ordered Ga1.5Al1.5As1.5Sb0.5Bi (Cm), (0 1 0) slab, t_film = 12.8 Å; DFT (LDA) (remark: doubtful: it includes the strain energy of another functional's geometry); surface energy σ 0.60 J m⁻²
GaAl2 (C2/m), (001) surface, 18.8 Å film; DFT (PBE); surface energy σ 0.67 J m⁻²
TiNbRu2 (Fm-3m), (110) surface, 4.4 Å film; DFT (r2SCAN) (remark: doubtful); average DOS within approximately ±0.2 eV of the Fermi level 0.777 states/eV per atom
omega-phase titanium, (10-10) slab, t_film = 5.1 Å; DFT (LDA); work function φ 4.18 eV [observed: Ti (P63/mmc): work function 4.33 eV]
ordered Mg0.125Zn0.125Cd0.75S0.375Se0.625 (Cm); hybrid DFT (HSE06); theoretical band gap 1.83 eV
Sc5YN6 (C2/m); PET-OMat-S (machine-learned potential); enthalpy of formation -1.91 eV/atom
lithium bromide, (001) film, thickness ≈ 14 Å, Cu substituted for the outermost Li; PBE+D3(BJ); theoretical direct band gap 1.729 eV
AlCu4 (R-3m), (10-11) slab, t_film = 9.0 Å; DFT (r2SCAN) (remark: doubtful: it includes the strain energy of another functional's geometry); surface energy σ 1.36 J m⁻²
MnP-type nickel monosilicide (Pnma), Sn incorporated on the Si sublattice (Sn_Si), 1/16 substitution; r2SCAN+rVV10; average DOS within approximately ±0.4 eV of the Fermi level 0.263 states/eV per atom
alpha-trisilicon tetranitride (P31c), C incorporated on the N sublattice (C_N) (site 3 of 4), 1/16 substitution; DFT (PBE); total spin magnetic moment of the cell 1 μ_B; largest on-site spin moment 0.364 μ_B
ordered Sn0.5Ge0.5S1.5Se0.5 (C2/m); PET-OMAD-S (machine-learned potential); enthalpy of formation -0.32 eV/atom
TiGe3O8 (Imm2); MACE-MPA-0 (machine-learned potential) (remark: doubtful: the cell and its end members may not have kept one structure); formation energy referenced to the I4/mmm phases of TiO2 and GeO2 94.85 meV/atom